Computed values

Q: What does r2SCAN+rVV10 give for AgAlCl₄ in I4̄, no. 82?
A: The volume is 26.5 Å³/atom.

Task: estimate the r2SCAN+rVV10 result for RhRuTe6 in P-1.
Answer: volume 25.1 Å³/atom

Task: estimate the DFT (r2SCAN) result for Ca3Zn in Pnma.
Answer: volume 34.4 Å³/atom

Task: estimate the r2SCAN+rVV10 result for Sr2AuP in R3m.
Answer: volume 31.2 Å³/atom

Task: estimate the DFT (r2SCAN) result for GaTiSbO₆ in P4₂nm, no. 102.
Answer: volume 10.7 Å³/atom

Task: estimate the r2SCAN+rVV10 result for KErCl4 in C2/c.
Answer: volume 31.8 Å³/atom

Q: What does r2SCAN+rVV10 give for Cs₂BeSiS₄ in Fddd, no. 70?
A: The volume is 27.9 Å³/atom.

Task: estimate the DFT (r2SCAN) result for Y₅RuRh₄ in P4/mmm, no. 123.
Answer: volume 19.9 Å³/atom

Task: estimate the DFT (r2SCAN) result for Nd₅Tl₃ in I4/mcm, no. 140.
Answer: volume 31.1 Å³/atom

Q: What does DFT (r2SCAN) give for Y3Ir2Au in P4/mmm?
A: The volume is 21.0 Å³/atom.

Q: What does DFT (r2SCAN) give for ScZr₂ in C2/m, no. 12?
A: The volume is 23.7 Å³/atom.

Q: What does DFT (r2SCAN) give for Cs₂PuO₄ in I4/mmm, no. 139?
A: The volume is 20.4 Å³/atom.

Task: estimate the DFT (r2SCAN) result for Ca₂Co₂Rh₃B₄ in Fmmm, no. 69.
Answer: volume 12.6 Å³/atom

Q: What does DFT (r2SCAN) give for Mg₁₁Ir₂ in I4̄3m, no. 217?
A: The volume is 19.1 Å³/atom.

Task: estimate the r2SCAN+rVV10 result for Sr4Ge2Bi5 in P2/m.
Answer: volume 32.1 Å³/atom

Task: estimate the DFT (r2SCAN) result for MoPtSi in Pnma.
Answer: volume 14.4 Å³/atom

Task: estimate the DFT (r2SCAN) result for Ni₁₂Sn₃Sb in P4/mmm, no. 123.
Answer: volume 12.5 Å³/atom

Task: estimate the DFT (r2SCAN) result for Ca3Ce2TiP6 in C2/m.
Answer: volume 22.9 Å³/atom

Q: What does DFT (r2SCAN) give for Li₃InU₃Se₈ in R3̄m, no. 166?
A: The volume is 25.3 Å³/atom.

Task: estimate the DFT (r2SCAN) result for Pd₂RuO₆ in P4₂/mnm, no. 136.
Answer: volume 10.7 Å³/atom

Task: estimate the r2SCAN+rVV10 result for Rb₆US₆ in R3̄, no. 148.
Answer: volume 29.9 Å³/atom

Task: estimate the DFT (r2SCAN) result for Sc₃Pd₂Al₄ in C2/m, no. 12.
Answer: volume 17.7 Å³/atom

Task: estimate the r2SCAN+U result for Cs2NaPuBr6 in Fm-3m.
Answer: volume 37.9 Å³/atom

Measurements on KV4(P4O13)(PO4)(P2O7) (P-1) find a volume of 12.15 Å³/atom (diffraction).
Q: What does r2SCAN+U give for KV₄(P₄O₁₃)(PO₄)(P₂O₇) in P1̄, no. 2?
A: The volume is 12.3 Å³/atom.